Computed values

Ga1 In1 N3 Sc1 (P3m1) by DFT-PBEsol → bulk modulus 203 GPa
α-aluminium trifluoride by PET-OMAD-S (machine-learned potential) → bulk modulus 37 GPa; vs lab value: bulk modulus 53.06 GPa (powder, 295 K, diamond-anvil X-ray diffraction)
Mo1 N1 Ta1 (P3m1) by DFT-PBEsol → bulk modulus 283 GPa
potassium fluoride (Fm3̄m) by DFT (LDA) → bulk modulus 44 GPa; vs lab value: bulk modulus 31.8 GPa
Mo2 Ti1 (I4/mmm) by DFT-PBEsol → bulk modulus 210 GPa
hexagonal osmium diboride by DFT-PBEsol → bulk modulus 345 GPa; vs lab value: OsB2 (Pmmn): bulk modulus 365 GPa (X-ray diffraction under pressure)
cubic aluminium nitride (F4̄3m) by DFT-PBEsol → bulk modulus 201 GPa; vs lab value: AlN (wurtzite, P63mc): bulk modulus 210 GPa (derived from measured elastic constants)
C1 N1 Ti2 (P4/mmm) by DFT-PBEsol → bulk modulus 284 GPa
zinc-blende gallium monoarsenide (F4̄3m), P = 6 GPa by DFT-PBEsol → bulk modulus 96 GPa; vs lab value: GaAs (cubic, F-43m) at ambient pressure: bulk modulus 75 GPa
SrFe2As2 (Fmmm) by DFT-PBEsol → bulk modulus 83 GPa; vs lab value: SrFe2As2 (I4/mmm): bulk modulus 63.63 GPa (powder, 295 K, synchrotron X-ray diffraction in helium)
Ag1 Al1 (P3̄m1) by PET-OMAD-S (machine-learned potential) → bulk modulus 99 GPa
Ge2 Ti1 W1 (P4mm) by DFT-r2SCAN → bulk modulus 169 GPa
In2 Li1 Rh1 (Fm3̄m) by DFT-PBEsol → bulk modulus 105 GPa
sodium yttrium sulfide (R3̄m) by PET-OMAD-S (machine-learned potential) → bulk modulus 47 GPa
cubic BAs (F-43m), +0.75% biaxial strain in the (001) plane by DFT-PBEsol → bulk modulus 134 GPa; vs lab value: unstrained BAs (cubic, F-43m): bulk modulus 148 GPa
Al2NP (R3m) by PBE+D3(BJ) → bulk modulus 115 GPa
zinc-blende indium mononitride by SevenNet-0 (machine-learned potential) → bulk modulus 116 GPa; vs lab value: InN (wurtzite, P63mc): bulk modulus 139 GPa (X-ray)
zinc-blende GaSb (F-43m), at 4 GPa by DFT-PBEsol → bulk modulus 70 GPa; vs lab value: GaSb (zincblende, F-43m) at ambient pressure: bulk modulus 56.3 GPa
Ir1 Pd1 Si2 (P4/mmm) by r2SCAN+SOC → bulk modulus 203 GPa
Ga2 Lu1 Ni2 (I4/mmm) by DFT-PBEsol → bulk modulus 119 GPa
C2 V1 Zr1 (P6̄m2) by DFT-PBEsol → bulk modulus 205 GPa
Mo1 N2 Ta1 (Imm2) by DFT-PBEsol → bulk modulus 368 GPa
indium oxide fluoride (R3̄m) by DFT-PBEsol → bulk modulus 161 GPa
Ag1 Cu2 Ni1 (P4/mmm) by DFT-r2SCAN → bulk modulus 157 GPa